Calculated properties

We ran r2SCAN on Cu₃ScO₆ (C2/m) and found that its total magnetic moment per atom is 0.00 μB/atom.
When Ba₂S₃ (I4₁md) is calculated with r2SCAN, the total magnetic moment per atom is 0.00 μB/atom.
When SrCd2Ga2 (I4/mmm) is calculated with r2SCAN, the total magnetic moment per atom is 0.00 μB/atom.
We ran r2SCAN on Ta4GaSi (P4/mcc) and found that its total magnetic moment per atom is 0.00 μB/atom.
When Sr₃Ga₂O₆ (I4/mmm) is calculated with r2SCAN, the total magnetic moment per atom is 0.00 μB/atom.
When Heusler Fe₂MnSi is calculated with r2SCAN, the total magnetic moment per atom is 0.00 μB/atom. As measured, it has a saturation moment per atom of 0.4625 μB (2 K, spontaneous magnetization).
When Ca₄N₂S (Pnma) is calculated with r2SCAN+rVV10, the total magnetic moment per atom is 0.00 μB/atom.
When Pa3Al (Pm-3m) is calculated with r2SCAN, the total magnetic moment per atom is 0.00 μB/atom.
We ran r2SCAN on ZnSc₂Se₄ (Fd3̄m) and found that its total magnetic moment per atom is 0.00 μB/atom.
When Hf₃Si₂ (P4/mbm) is calculated with r2SCAN, the total magnetic moment per atom is 0.00 μB/atom.
When Cu (Im-3m) is calculated with r2SCAN, the total magnetic moment per atom is 0.00 μB/atom.
We ran r2SCAN on ZnBe₂S₃ (Fdd2) and found that its total magnetic moment per atom is 0.00 μB/atom.
When wolframite indium tantalate (P2/c) is calculated with r2SCAN, the total magnetic moment per atom is 0.00 μB/atom.
When RaCa₂O₃ (P3̄m1) is calculated with r2SCAN, the total magnetic moment per atom is 0.00 μB/atom.
When RbY(SeO3)2 (Pnma) is calculated with r2SCAN+rVV10, the total magnetic moment per atom is 0.00 μB/atom.
We ran r2SCAN on Ba2CuO2Se (P4/mmm) and found that its total magnetic moment per atom is 0.00 μB/atom.
When Ta₂AlC MAX phase is calculated with r2SCAN, the total magnetic moment per atom is 0.00 μB/atom.
When LuGa₃ (Pm3̄m) is calculated with r2SCAN, the total magnetic moment per atom is 0.00 μB/atom.
When Cs2HfTe3O12 (R-3m) is calculated with r2SCAN, the total magnetic moment per atom is 0.00 μB/atom.
When 2H-copper aluminum oxide is calculated with r2SCAN, the total magnetic moment per atom is 0.00 μB/atom.
We ran r2SCAN on Zn₂GeS₄ (I4̄) and found that its total magnetic moment per atom is 0.00 μB/atom.
We ran r2SCAN on strontium orthotellurate (P2₁/c) and found that its total magnetic moment per atom is 0.00 μB/atom.
We ran r2SCAN on Hf₂TiN₂ (C2/m) and found that its total magnetic moment per atom is 0.00 μB/atom.
When La₄Al₆O₁₅ (C2/c) is calculated with r2SCAN, the total magnetic moment per atom is 0.00 μB/atom.
When RuSi₂ (Cmce) is calculated with r2SCAN, the total magnetic moment per atom is 0.00 μB/atom.
When NaCl-type thorium mononitride is calculated with r2SCAN, the total magnetic moment per atom is 0.00 μB/atom.
We ran r2SCAN on tantalum arsenide (I4₁md) and found that its total magnetic moment per atom is 0.00 μB/atom.
We ran r2SCAN on M-LiTa₃O₈ and found that its total magnetic moment per atom is 0.00 μB/atom.
When YTa₂N₄ (Cmcm) is calculated with r2SCAN, the total magnetic moment per atom is 0.00 μB/atom.
We ran r2SCAN on Heusler Cu₂HfAl (Fm3̄m) and found that its total magnetic moment per atom is 0.00 μB/atom.
We ran r2SCAN on Y5ZrN6 (C2/m) and found that its total magnetic moment per atom is 0.00 μB/atom.
We ran r2SCAN on chalcopyrite-type zinc germanium phosphide and found that its total magnetic moment per atom is 0.00 μB/atom.